DFT results

With r2SCAN, we obtain for Ti₂Sn₂SSe₇ in Cm, #8 (remark: doubtful: it includes the strain energy of another functional's geometry) a formation energy of -0.82 eV per atom. With TASK, we obtain for Zr₃Rh₂PdAl₃(10-10) surface in P-62m, #189 (18.5 Å film) a density of states within about 0.2 eV of the Fermi level of 0.510 states/eV per atom. With MGGAC, we obtain for neutral interstitial arsenic (Asᵢ) in half-Heusler LiZnAs (48-atom cell) a computed gap between filled and empty levels of 0.348 eV. With r2SCAN, we obtain for C54 RuAl₂(100) surface (10.6 Å film) a surface energy of 2.60 J/m². With PET-OMAD-S (machine-learned potential), we obtain for a neutral Ir vacancy in Hf2Cr3Ir in P63/mmc (36-atom cell, from the pure elements) a formation energy of 4.44 eV. With PBEsol, we obtain for gadolinium substituting for scandium (GdSc) in rock-salt ScS in Fm-3m, #225 (1 in 16) a lattice constant a of 5.174 Å, a mean distance from the doped site to its 6 nearest neighbours of 2.663 Å and a change in volume per atom of 1.552 %. Calculations on Cu substituting for Pt in fluorite-type PtSn2 in Fm-3m (12.5% Cu) with vdW-DF3-opt1 yield a density of states within about 0.4 eV of the Fermi level of 0.383 states/eV per atom. Calculations on a neutral fluorine vacancy defect (VF) (site 1 of 3) in KFeAgF₆ in C2, #5 (27-atom cell) with HSE06 yield a largest shift of a host atom of 0.457 Å. Calculations on oxygen substituting for phosphorus (OP) (site 2 of 2) in Ga₄NP₂As in Cm, #8 (1 in 8) with HSE06 yield a computed gap between filled and empty levels of 0.000 eV. With r2SCAN, we obtain for a neutral germanium-on-silicon antisite (GeSi) (next to 3 Ge and 1 Si) in Ge₃Si₅ in I-42m, #121 (64-atom cell) a computed widest gap near the Fermi level of 0.695 eV and a computed gap between filled and empty levels of 0.695 eV. With HSE06, we obtain for In3Al2P3Sb2 in R3m a computed smallest direct gap of 0.308 eV. Calculations on Y₂Co₃Ge in P6₃/mmc, #194 with PBEsol+DMFT yield a largest lasting moment of a d shell in the paramagnet of 0.314 μB and a largest instantaneous moment of a d shell of 1.475 μB. With LDA, we obtain for SrAlSiH in P3m1, #156 a computed band gap of 0.56 eV. Experimentally, it has a band gap of 0.63 eV (powder, optical absorption). Calculations on NbNiB₂(001) surface in Pnma, #62 (12.2 Å film) with HSE12 (remark: doubtful: it includes the strain energy of another functional's geometry) yield a surface energy of 3.25 J/m². With HISS, we obtain for 1T-TiS₂ a computed widest gap near the Fermi level of 0.953 eV and a computed gap between filled and empty levels of 0.953 eV. Measurements on it find a band gap of 0.3 eV (CdI2 type, single crystal). With r2SCAN+SOC, we obtain for Sn₃Ge₄Si₅ in Pm, #6 a density of states within about 0.4 eV of the Fermi level of 0.041 states/eV per atom. Calculations on Sc₂Pd₈Zn₂In₃Ga in Immm, #71 with r2SCAN yield a density of 9.446 g/cm³, a mean distance to the nearest neighbour of 2.730 Å, a lattice constant a of 6.177 Å, a lattice constant b of 6.651 Å, a lattice constant c of 12.72 Å and a mean distance from Ga to its 8 nearest neighbours of 2.704 Å. Calculations on Mg substituting for Ti in TiTa5Al2C4 in P3m1 (1 in 4) with HSE06 yield a density of states within about 0.4 eV of the Fermi level of 0.215 states/eV per atom. With PBEsol, we obtain for Mg6Ir2Ag in P-3m1 a formation energy of -0.22 eV per atom. Calculations on TaPbSe₂ in Cmcm, #63 with r2SCAN yield a lattice constant a of 3.470 Å, a lattice constant b of 6.004 Å, a lattice constant c of 18.81 Å, a density of 9.256 g/cm³, a mean distance to the nearest neighbour of 2.708 Å and a mean distance from Se to its 3 nearest neighbours of 2.592 Å. Calculations on a neutral molybdenum vacancy defect (VMo) (site 4 of 4) in TaMo₄CN₄ in P3m1, #156 (40-atom cell, from the pure elements) with PET-OMat-S (machine-learned potential) yield a formation energy of 2.90 eV. With HSE06, we obtain for a neutral scandium vacancy defect (VSc) (12-fold site) in Sc₆IrSb₂ in P31m, #157 (27-atom cell) a density of states within about 0.4 eV of the Fermi level of 0.630 states/eV per atom. With MS1, we obtain for Y2ScRh3 in P4/mmm (remark: doubtful: it includes the strain energy of another functional's geometry) a formation energy of -0.89 eV per atom. With HSE06, we obtain for neutral helium in an interstitial position (Heᵢ) in RbGeO₆I in P312, #149 (27-atom cell) a largest shift of a host atom of 0.036 Å.